First-principles data

crystal & symmetry & case & method & calculated energy band gap [eV] & observed \\
\hline
InGa$_2$N$_3$ & Cm & - & HSE06@PBE & 1.85 & - \\
ordered Ga$_{0.5}$Al$_{0.5}$Sb & P-4m2 & - & PBEsol0 & 1.47 & - \\
ordered InSe$_{0.5}$S$_{0.5}$ & - & two-dimensional crystal, +2.4% uniaxial strain along the shortest lattice vector & HSE06@PBE & 2.09 & - \\
AlIn2GaAs4 & P-42m & - & DFT-PBEsol & 0.24 & - \\
HfMoSi & Pnma & +6.75% shear strain between [010] and [001] & WC & 0.00 & - \\
α-LiGaO2 & R-3m & +2.4% uniaxial strain along [11-20] & PBE0@PBE & 6.26 & unstrained LiGaO2 (Pna21): band gap 5.6 eV (powder, optical band gap) \\
CeRuPO & P4/nmm & at 5 GPa & DFT-PBE & 0.00 & CeRuPO (P4/nmm) at ambient pressure: band gap 0 eV (a metal, no gap) \\
B1 magnesium oxide & - & under biaxial strain of +2.4% in the (001) plane & DFT-PBEsol & 4.30 & unstrained MgO (rock-salt, Fm-3m): band gap 7.8 eV (approximate) \\
PtPd$_2$NiSi$_4$ & Pm & under biaxial strain of -2% in the (001) plane & DFT-r2SCAN & 0.00 & - \\
TiZr$_2$S$_4$Se$_2$ & P-3m1 & - & optB88-vdW & 0.00 & - \\
ordered Hg$_{0.5}$Zn$_{0.5}$S & P3m1 & - & GW (G0W0@PBE) & 1.06 & - \\
Zn3S2Se & P3m1 & +1.5% biaxial strain in the (0001) plane & optB88-vdW & 1.35 & - \\
hafnium oxide (HfO$_2$) & P6$_4$22 & P = 2 GPa & DFT-r2SCAN & 5.06 & HfO2 (phase not stated) at ambient pressure: band gap 5.93 eV \\
Ti$_3$Nb$_3$Al$_2$C$_4$ & P3m1 & - & r²SCAN+SOC & 0.00 & - \\
SnSi7 & Pmm2 & - & DFT-r2SCAN & 0.47 & - \\
yttrium tantalate (YTaO$_4$) & P-4m2 & - & PBE0@PBE & 5.05 & YTaO4 (P2/c): optical gap 5.1 eV (at an unstated temperature, from absorption and luminescence, on a powder) \\